According to DFT (r2SCAN), UMn2Ge2 (#139) ((001)-plane biaxial strain: +1.2%) has a magnetic moment per atom of 2.1 μB per atom. In the lab, UMn2Ge2 (I4/mmm) shows a net moment of 1.2 μB/atom (roughly, at a low temperature, by pulsed-field magnetisation, on a single crystal).

At the AM05 level, Ba2BO3Br (P321) shows an electron effective mass m* of 0.49 m0.

According to DFT (r2SCAN), Fe5Ge (#164) has an atomic volume of 12 Å³/atom.

At the DFT (PBEsol) level, CdRhCl6 (R-3) shows an average DOS within approximately ±0.2 eV of the Fermi level of 0.715 states/eV per atom.